Computed values

| crystal | symmetry | system | method | remark | result | measured |
|---|---|---|---|---|---|---|
| Ta6VSiC4 | P-6m2 | - | DFT (PBEsol) | - | energy of formation -0.5 eV/atom | - |
| W7Mo | P-4m2 | - | PET-OMat-S (machine-learned potential) | - | volume 16 Å³/atom | - |
| Li4CoF7 | F-43m | biaxially strained by -0.75% in the (001) plane | DFT (PBE) | doubtful | net moment 0.3 μB/atom | - |
| NiAs-type manganese monoselenide | P63/mmc | +1% strain applied along the [1-100] axis | PET-OMat-S (machine-learned potential) | without LO-TO splitting | top optical phonon 187 cm-1 | - |
| AlB3P4 | P-43m | - | hybrid DFT (HSE06) | - | computed band gap 1.7 eV | - |
| ZnAl2P2I2 | C2 | C2 order with 50% unlike pairs | hybrid DFT (HSE06) | - | computed band gap 1.8 eV | - |
| Mn2CuNiIn8 | P422 | - | MACE-MPA-0 (machine-learned potential) | - | energy of formation 0.0 eV/atom | - |
| Mn4GaAlP4 | C2/m | - | WC | - | density of states within about 0.2 eV of the Fermi level 0.864 states/eV per atom; spin polarisation near the Fermi level -31.52 %; largest spin moment on one atom 0.474 μB | - |
| Al (aluminium) | - | - | DFT (PBEsol) | - | elastic Debye temperature 441.3 K | Debye temperature 428 K (low-temperature value) |
| wolframite nickel tungsten oxide | - | - | DFT (r2SCAN) | - | volume 11 Å³/atom | volume 10.65 Å³/atom (diffraction) |
| Ga4TeSe2S | P3m1 | - | PET-MAD-S 1.6+D3(BJ) (machine-learned potential) | - | lowest optical phonon at the zone centre (negative if imaginary) 19.83 cm⁻¹ | - |
| ZrTiGeSi3 | C2 | -1% biaxial strain in the (001) plane | DFT (LDA) | - | longest distance from Si to its first shell of neighbours 3.291 Å; strain normal to the (001) plane 0.308 % | - |
| Ti4VCN4 | Immm | - | revPBE | - | density of states within about 0.2 eV of the Fermi level 0.472 states/eV per atom | - |
| Sc5YN6 | C2/m | +3% strain along the [100] axis, no transverse cell relaxation | PET-OMat-S (machine-learned potential) | - | energy relative to the unstrained cell 10.94 meV/atom; uniaxial stress, positive in tension 9.148 GPa | - |
| WC-type CrC | P-6m2 | -3% biaxial strain in the (0001) plane, other dimensions held | MACE-MPA-0 (machine-learned potential) | - | energy relative to the unstrained cell 40.56 meV/atom; mean in-plane stress, positive in tension -30.42 GPa | - |
| Cr2CdBi | Fmmm | - | DFT (PBE) | - | volume 21 Å³/atom | - |
| InAlO3 | I4/mcm | - | DFT (PBE) | without LO-TO splitting | top optical phonon 858 cm-1 | - |
| InAl2P3 | P3m1 | under 6 GPa | hybrid DFT (HSE06) | - | computed band gap 1.8 eV | - |
| GeSiO4 | I-4 | biaxially strained by -3% in the (001) plane | DFT (PBEsol) | doubtful | mean distance to the nearest neighbour 1.661 Å | - |
| MnPtCoNi5 | Pmmm | - | DFT (r2SCAN) | - | computed band gap 0.0 eV | - |
| Ge3Si7 | Cm | +1.5% shear strain between [001] and [010] | SevenNet-0 (machine-learned potential) | - | energy relative to the unstrained cell 0.521 meV/atom; shear stress 0.523 GPa | - |
| In2Ga6Te3Se5 | P3m1 | - | PBE+D3(BJ) | - | computed band gap 0.3 eV | - |
| TiCu | P-6m2 | - | vdW-DF-cx | - | lowest optical phonon at the zone centre (negative if imaginary) 111.6 cm⁻¹ | - |
| MgCoGeO4 | Imma | +1% biaxial strain in the (010) plane | DFT (LDA) | - | largest spin moment on one atom 2.489 μB | - |